Calculated properties

DFT-PBEsol predicts that MoSi2-type Cr2Al has a calculated band-gap energy of 0.00 eV.

hybrid DFT (HSE06) gives monoclinic C1 N1 Nb1 V1 [No. 12] a calculated band-gap energy of 0.00 eV.

DFT (r2SCAN) gives Ga4B3P7 [Imm2] a conduction-band effective mass of 0.33 m₀.

DFT (r2SCAN) gives tetragonal Co4 Mo2 Nb1 Ta1 [No. 115] an electronic density of states near the Fermi level (within about 0.2 eV) of 1.291 states/eV per atom.

DFT-PBEsol gives orthorhombic Ag3 Ba2 Sn3 Sr1 Y3 [No. 44] (ε_biax = -2% in the (100) plane) an electronic density of states near the Fermi level (within about 0.4 eV) of 0.579 states/eV per atom, a total energy per atom referenced to zero strain of 5.449 meV per atom and a half-trace of the in-plane stress tensor (compression negative) of -1.641 GPa.

mTASK gives C6H4S4 [P21/c] (at 4.5 GPa) a hole effective mass m_h* harmonically averaged over directions of 1.444 m₀.

DFT-PBEsol predicts that rhombohedral As3 Cd2 Ge2 K1 [No. 166] has a heat of formation of 0.00 eV atom⁻¹.

DFT-PBEsol gives tetragonal Au1 Co4 [No. 87] (spin polarisation off) an electronic density of states near the Fermi level (within about 0.4 eV) of 2.360 states/eV per atom and an energy relative to the ferromagnetically initialized state of 244.4 meV per Co atom.

EAM (force field) gives tetragonal Cu1 Pd2 Zr1 [No. 139] (remark: doubtful: it relaxed to a cell whose proportions differ from the given one's by over 8%) a lowest optical phonon frequency at Γ (imaginary shown as negative) of 112.8 cm-1.

rev-vdW-DF2 predicts that trigonal S1 Se3 Sn2 [No. 156] has an electronic density of states near the Fermi level (within about 0.2 eV) of 0.466 states/eV per atom.

MACE-MPA-0 (machine-learned potential) predicts that rhombohedral Fe3 Ni4 [No. 146] has an average volume per atom of 11.4 Å³/atom.

DFT-PBEsol gives tetragonal O4 Sb1 V1 [No. 88] a strong-absorption onset (α = 10 μm⁻¹) of 1.300 eV, a spectral reflectance at 589 nm of 29.09 %, a refractive index at a wavelength of 589 nm of 3.091, a refractive index at a wavelength of 193 nm of 2.155 and an extinction coefficient κ (λ = 193 nm) of 2.116.

SevenNet-0 (machine-learned potential) predicts that trigonal Br6 Mg1 Sb1 Tl1 [No. 149] (external pressure of 1 GPa) has an average volume per atom of 34.4 Å³/atom.

HISS predicts that orthorhombic N2 S1 Ti2 [No. 36] (+1% [001] uniaxial strain) has a calculated minimum direct band gap of 2.584 eV.

DFT (r2SCAN) predicts that tetragonal Mo1 V8 [No. 139] has an average volume per atom of 13.5 Å³/atom.

Experiment gives SnS (Pnma) an electron mass of 0.45 m_e (density-of-states, approximate). optB88-vdW gives β-SnS [Cmcm] a conduction-band effective mass of 0.22 m₀.

hybrid DFT (HSE06) predicts that hexagonal C1 Ni3 [No. 182] (ε_biax = +0.75% in the (10-10) plane) has an average volume per atom of 9.6 Å³/atom.

Experiment gives CO2 (alpha-CO2 (cubic), Pa-3) a highest zone-centre phonon of 2344 cm⁻¹ (film, 65 K, infrared transmission spectroscopy). r2SCAN+rVV10 predicts that CO2 [P42/mnm] (at 2 GPa) (remark: without LO-TO splitting) has an ω_max(Γ) of 2369 cm-1.

DFT (LDA) predicts that tetragonal Al3 Co2 Fe1 [No. 123] (remark: doubtful) has an average volume per atom of 11.0 Å³/atom.

PET-MAD-S 1.6 (machine-learned potential) gives triclinic Ge5 Se8 Sn3 [No. 1] (remark: doubtful: it includes the strain energy of another functional's geometry) a heat of formation of -0.28 eV atom⁻¹.

PET-OMat-S (machine-learned potential) gives tetragonal Fe3 Ru4 Si1 [No. 139] a compression modulus of 197 GPa.

PET-OMat-S (machine-learned potential) predicts that tetragonal Al4 Fe1 [No. 87] has an average volume per atom of 14.2 Å³/atom.

hybrid DFT (HSE06) gives hexagonal As2 Ba1 Hf1 [No. 194] a calculated band-gap energy of 0.00 eV.

PET-OMAD-S (machine-learned potential) gives AlW5 [C2/m] a polycrystalline shear modulus in the Voigt-Reuss-Hill approximation of 102.5 GPa, a polycrystalline Young's modulus (Hill) of 271.0 GPa, a Poisson's ratio ν_H in the Hill approximation of 0.322, a longitudinal wave velocity of the polycrystalline aggregate of 4.808 km/s, a v_t (polycrystal) of 2.463 km/s and a Debye characteristic temperature from elastic data of 329.4 K.